formula	symmetry	system	expt.	method	remark	electron effective mass [m_0]
KAs4O6I	#191	-	-	PBEsol	-	0.37
K2Te	Fm-3m	+2% biaxial strain in the (001) plane	-	PBEsol	-	0.29
2H-ZnS	-	-1% uniaxial strain along [0001]	unstrained ZnS (P63mc): electron mass 0.28 m_e (experimental value quoted from Madelung's 1992 compilation)	r2SCAN	-	0.20
half-Heusler NbFeBi	#216	-	-	PBEsol	-	0.33
Li3As	Fm-3m	on the lattice of Li3Sb	-	PBEsol	-	0.39
SnSiO4	#141	-	-	PBE	-	0.26
K2PtCl6-type Rb2TiCl6	-	-	-	PBE	doubtful	2.51
SrAlGeH	#156	-1% biaxial strain in the (0001) plane	-	PBEsol	-	0.23
beta-Li3Sb	-	+1.6% uniaxial strain along [110], other dimensions held	-	PBE	doubtful	0.37
magnesite (MgCO3)	#167	-1% biaxial strain in the (0001) plane	-	TPSS	-	1.19
zinc-blende CdS	#216	-	CdS (wurtzite, P63mc): electron mass 0.21 m_e (300 K)	GLLB-SC	-	0.17
Ba2MoWO8	I-4	-	-	LDA	-	1.78